{"compound": "Si2Ge2H", "system": "2D sheet, Br substitution at the outermost H sites", "method": "HSE06@PBE", "calculated smallest direct gap [eV]": 1.134}
{"compound": "NaCl-type SnSe", "system": "(110) surface, t_film = 4.2 Å", "experimental value": "bulk SnSe (orthorhombic (GeS-type, Pnma)): smallest direct gap 1.07 eV (single crystal, 20 K, photoreflectance)", "method": "HSE06 hybrid DFT", "calculated smallest direct gap [eV]": 1.961}
{"compound": "alpha-Sn", "system": "(001) surface, H-capped slab of thickness 11.6 Å", "experimental value": "bulk Sn (α (gray tin), Fd-3m): band gap 0.0 eV (zero-gap)", "method": "DFT (PBE)", "calculated smallest direct gap [eV]": 0.297}
{"compound": "GaInSeTe", "space_group": "R3m", "system": "2D sheet, 3-layer", "method": "HSE06@PBE", "calculated smallest direct gap [eV]": 0.716}
{"compound": "Sc3Al2N5", "space_group": "C2/m", "method": "DFT (PBEsol)", "calculated smallest direct gap [eV]": 1.350}
{"compound": "Cd2BaP2", "space_group": "P-3m1", "experimental value": "band gap 1.46 eV (powder, photoluminescence)", "method": "PBE0@PBE", "calculated smallest direct gap [eV]": 2.029}
{"compound": "MoCaO4", "space_group": "I41/a", "system": "(001) surface, t_film = 5.5 Å", "experimental value": "bulk MoCaO4 (I41/a): band gap 4.76 eV (single crystal, optical absorption edge)", "method": "HSE06 hybrid DFT", "calculated smallest direct gap [eV]": 5.216}
{"compound": "3R-MoSe2", "system": "2D sheet, 3-layer", "experimental value": "bulk MoSe2 (2H, P63/mmc): smallest direct gap 1.69 eV (single crystal, 77 K, A exciton series limit, E perpendicular to c, exciton absorption series)", "method": "PBE0@PBE", "calculated smallest direct gap [eV]": 2.694}
{"compound": "ZrSSe", "space_group": "P3m1", "system": "sheet, 3 layers", "method": "HSE06@PBE", "calculated smallest direct gap [eV]": 2.292}
{"compound": "zinc blende GaN", "space_group": "F-43m", "system": "(110) surface, t_film = 6.4 Å", "experimental value": "bulk GaN (zincblende, F-43m): band gap 3.3 eV (0 K, direct)", "method": "BLYP", "calculated smallest direct gap [eV]": 1.691}
{"compound": "InAlSb2", "space_group": "R3m", "method": "HSE06@PBE", "calculated smallest direct gap [eV]": 1.263}
{"compound": "CsSbF6", "space_group": "R-3", "system": "(11-20) surface, 11.3 Å film", "method": "DFT (PBE)", "calculated smallest direct gap [eV]": 5.525}
{"compound": "SnGeSb4Te8", "space_group": "C2/m", "system": "sheet, 2 layers", "method": "HSE06@PBE", "calculated smallest direct gap [eV]": 0.586}
{"compound": "TaLuO4", "space_group": "Pc", "system": "(010) surface, t_film = 15.1 Å", "method": "r2SCAN meta-GGA", "calculated smallest direct gap [eV]": 4.201}
{"compound": "ordered Hf0.5Ti0.5O2", "space_group": "P21/m", "system": "(010) surface, t_film = 5.5 Å", "method": "HSE06 hybrid DFT", "calculated smallest direct gap [eV]": 5.332}
{"compound": "ordered Hf0.5Zr0.5S2", "space_group": "I-4m2", "system": "(100) surface, t_film = 7.6 Å", "method": "SCAN", "calculated smallest direct gap [eV]": 1.552}
{"compound": "hexagonal GeO2", "system": "(0001) surface, t_film = 9.5 Å", "experimental value": "bulk GeO2 (hexagonal, quartz type, P3121): band gap 6.6 eV", "method": "HSE06@PBE", "calculated smallest direct gap [eV]": 5.541}
{"compound": "CsGaSe3", "space_group": "P21/c", "experimental value": "band gap 2.17 eV (monoclinic, one-dimensional chains with diselenide units, powder, UV/vis diffuse reflectance)", "method": "DFT (PBEsol)", "calculated smallest direct gap [eV]": 1.691}
{"compound": "SnSSe", "space_group": "P63mc", "method": "HSE06@PBE", "calculated smallest direct gap [eV]": 1.564}
{"compound": "AlInS3", "space_group": "R3c", "system": "(11-20) surface, t_film = 6.3 Å", "method": "DFT (PBE)", "calculated smallest direct gap [eV]": 1.229}
{"compound": "HgNa2O2", "space_group": "I4/mmm", "method": "HSE06@PBE", "calculated smallest direct gap [eV]": 3.298}
{"compound": "Au2O3", "space_group": "Fdd2", "method": "HSE06@PBE", "calculated smallest direct gap [eV]": 2.678}
{"compound": "Ag4WO4", "space_group": "I4/mmm", "system": "(001) surface, 4.8 Å film", "method": "DFT-LDA", "calculated smallest direct gap [eV]": 1.289}
{"compound": "baddeleyite-type TaNO", "system": "(001) surface, t_film = 10.3 Å", "experimental value": "bulk TaNO (P21/c): smallest direct gap 2.67 eV (powder, optical)", "method": "HSE06@PBE", "calculated smallest direct gap [eV]": 3.176}